Computed values

Within MACE-MPA-0 (machine-learned potential), PdTe2 [P-3m1] (+2% biaxial strain in the (0001) plane, other dimensions held) (remark: without LO-TO splitting) is found to have an ω_max(Γ) of 149 1/cm.

Mo2SeTe3 [P3m1] (-1% uniaxial deformation along [0001]) was studied in rVV10 (remark: without LO-TO splitting), where its ω_max(Γ) equals 296 1/cm.

Within PBEsol, Sc3C2Cl [P-3m1] (remark: without LO-TO splitting) is found to have an ω_max(Γ) of 619 1/cm.

In experiments on AgInTe2 (I-42d), the highest zone-centre phonon is 168 cm⁻¹ (far-infrared reflectivity). AgInTe2 [R-3m] was studied in PBEsol (remark: without LO-TO splitting), where its ω_max(Γ) equals 129 1/cm.